Simulation summary

[PBE0] zinc-blende AlAs (No. 216), +0.5% axial strain in the [001] direction: calculated band gap = 2.78 eV; vs experimental value: unstrained AlAs (F-43m): band gap = 2.16 eV
[PBEsol] ordered ZnS₀.₅Se₀.₅ (No. 156), (0001)-plane biaxial strain: -0.8%: calculated band gap = 1.47 eV
[PBEsol] ordered Ga₀.₇₅Al₀.₂₅P (No. 115): calculated band gap = 1.46 eV
[AM05] Na2 Te1 (No. 225), at 4 GPa: calculated band gap = 2.57 eV